Calculated properties

compound; case; functional; calculated smallest direct gap [eV]; expt.
luzonite (Cu3AsS4); at 4.5 GPa; DFT-HSE06; 1.107; Cu3AsS4 (I-42m) at ambient pressure: band gap 1.2 eV